DFT results

According to DFT (LDA), InTe (space group Fm-3m) has a density of states N(E) averaged over approximately EF ± 0.2 eV of 0.432 states/eV per atom and a ⟨vF⟩ of 10.73 10⁵ m/s. At the hybrid DFT (HSE06) level, Pt₅Rh (space group Cmmm) (+1.5% biaxial strain parallel to (010)) shows a volume per atom of 15 Å3/atom. According to PET-OMat-S (machine-learned potential), AgCa₂ (space group I4/mcm) (remark: without LO-TO splitting) has a highest Γ-point phonon frequency of 167 cm^-1. At the DFT-PBEsol level, Ga₂AuZnBa (space group Imm2) (lattice fixed to that of BaMgAuGa₂) shows an electron-phonon coupling constant λ of 0.690 and a 300 K electron mean free path of 4.614 nm. According to DFT-PBEsol, ZrScP₂ (space group R3̄m) has a bulk elastic modulus of 125 GPa. According to evGW0@PBEsol, Cd₄SrSe₂S₃ (space group Immm) has a calculated minimum direct band gap of 1.243 eV. At the TPSS level, Ba3Sr (space group P4/mmm) (remark: doubtful: the average over energy may be far from the value at the Fermi level itself, and can even change the other way) shows a density of states N(E) averaged over approximately EF ± 0.2 eV of 1.359 states/eV per atom. At the DFT-PBEsol level, ordered Sn₀.₂₅Si₀.₇₅O₂ (space group P3) shows an E_f of -2.5 eV atom⁻¹. At the HISS+SOC level, MoZrN₂ (space group Pmmn) (lattice fixed to that of ZrTiN₂) shows a calculated energy gap of 0.0 eV. At the r2SCAN+SOC level, hexagonal FeInO₃ (at 12 GPa) (remark: not the ground state) shows a net magnetization of 1.0 μ_B/atom. According to SevenNet-l3i5 (machine-learned potential), Rh₂SrB₂N (space group I4/mmm) has a bulk elastic modulus of 159 GPa. At the PET-OMAD-S (machine-learned potential) level, ordered InP₀.₅As₀.₂₅Sb₀.₂₅ (space group P3m1) (-3% equibiaxial strain in (0001), other strain components zero) (remark: without LO-TO splitting) shows a highest Γ-point phonon frequency of 332 cm^-1. According to DFT-PBEsol, LiInO₂ (lithium indate) (space group R3̄m) has a bulk elastic modulus of 102 GPa. According to SevenNet-l3i5 (machine-learned potential), Hf2GaC (space group R-3m) has a G_VRH of 56.84 GPa, a Hill Young's modulus EH of 148.3 GPa, a c11 of 224.6 GPa, a c12 of 93.33 GPa, a c13 of 89.04 GPa and a c33 of 163.0 GPa. According to hybrid DFT (HSE06), ordered PtSe₀.₅S₀.₅ (space group Fmmm) (uniaxial strain ∥ [100]: -2.25%) has a calculated minimum direct band gap of 1.388 eV, a strain energy Es of 4.759 meV/atom and an applied uniaxial stress (σ > 0 for tension) of -3.350 GPa. At the DFT (r2SCAN) level, Cd3Zn2Se3STe (space group Cm) (+2% uniaxial strain along [010]) (remark: without LO-TO splitting) shows a highest Γ-point phonon frequency of 298 cm^-1. At the r2SCAN+SOC level, ordered HfSnSe₀.₅S₀.₅ (space group P4mm) shows a calculated energy gap of 0.0 eV. According to WC, CdSc2Ag (space group P4/mmm) has an E_f of -0.3 eV atom⁻¹. According to r2SCAN+D3(BJ)-ATM, Cs2AgBiCl6 double perovskite (space group Fm-3m) has a volume per atom of 31 Å3/atom. When it is measured, the volume is 31.43 Å³/atom (293 K, diffraction). At the DFT-PBEsol level, Ta₂YLaO₈ (space group P2) shows an E_f of -3.3 eV atom⁻¹. According to DFT-PBEsol, Ge₄Sn₂S₄TeSe (space group Cm) (remark: without LO-TO splitting) has a highest Γ-point phonon frequency of 246 cm^-1. At the DFT (r2SCAN) level, Pb3CdTe4 (space group C2/m) shows a mh* (harmonic average over directions) of 0.165 m_0. According to EAM (force field), CuAuPd₄ (space group P4/mmm) has a volume per atom of 15 Å3/atom. According to DFT (r2SCAN), ordered Ga₀.₅Al₀.₅P₀.₇₅Sb₀.₂₅ (space group R3m) has a frequency of the lowest Γ-point optical mode (negative values denote imaginary frequencies) of 51.51 cm^-1.